{"compound": "WSn3O6", "space_group": "P1, no. 1", "method": "r2SCAN", "crystallographic density Dx [g/cm³]": 4.80, "formation energy with respect to competing phases [meV atom⁻¹]": 105, "cohesive energy of the solid [eV atom⁻¹]": 5.15}
{"compound": "pyrite-type SiP2", "method": "r2SCAN", "volume [Å^3/atom]": 15.6, "experiment": "volume = 15.36 Å³/atom (diffraction)"}
{"compound": "AgZnGaTe3", "space_group": "Cm", "method": "r2SCAN", "κ_lat along the a axis at 300 K from the phonon Boltzmann equation in r2SCAN [W/(m K)]": 2.84, "lattice thermal conductivity along the b axis at 300 K (BTE, r2SCAN) [W/(m K)]": 3.49, "lattice thermal conductivity along the c axis at 300 K (BTE, r2SCAN) [W/(m K)]": 2.70, "cutoff MFP giving half of the total lattice thermal conductivity at 300 K by the BTE with the r2SCAN meta-GGA [nm]": 103.5, "isotopically pure average lattice thermal conductivity at 300 K (r2SCAN, BTE) [W/(m K)]": 3.07, "4ph scattering rate Γ_4ph normalised by the total rate for heat-carrying modes at 300 K (BTE with r2SCAN force constants) [%]": 23.0}
{"compound": "Pd2LaBaAs2", "space_group": "P-3m1, no. 164", "method": "isotropic Eliashberg theory in r²SCAN", "superconducting transition temperature from isotropic Eliashberg theory [K]": 0.0}
{"compound": "MgZn2As2O8", "space_group": "P21/c, no. 14", "method": "r2SCAN", "lattice contribution to the thermal conductivity at 300 K, maximized over direction (Boltzmann equation, r2SCAN functional) [W/(m K)]": 2.73}
{"compound": "Ca4IrO6", "space_group": "R-3c", "method": "r2SCAN", "volume [Å^3/atom]": 12.7, "experiment": "volume = 12.59 Å³/atom (293 K, diffraction)"}
{"compound": "RuMnGe", "space_group": "C2/m, no. 12", "system": "j: 0.9, double counting: fixed, bands: r2scan, kelvin: 600", "method": "r²SCAN+DMFT at 600 K with J = 0.9 eV and a fixed double counting", "sensitivity of the electrical resistivity to a factor-of-ten decrease in the assumed scattering rate [%]": 7, "S²σ (paramagnetic, DMFT, T = 600 K) [μW/(cm K²)]": 0.1, "κe(600 K) from paramagnetic DMFT [W/(m K)]": 10.0}
{"compound": "WSeS", "space_group": "P-3m1, no. 164", "method": "Boltzmann equation in r²SCAN+rVV10", "proportion of κL due to wave-like phonon tunnelling at 300 K (Boltzmann equation, r2SCAN) [%]": 0.03, "r2SCAN Boltzmann-transport lattice thermal conductivity anisotropy (highest/lowest direction) at 300 K": 41.72, "lattice thermal conductivity along the least conductive direction at 300 K (BTE, r2SCAN) [W/(m K)]": 1.94, "average frequency-normalised phonon linewidth at 300 K (Boltzmann transport, r2SCAN) [%]": 0.18, "lattice thermal conductivity (κxx + κyy + κzz)/3 at 300 K (r2SCAN, BTE) [W/(m K)]": 54.47}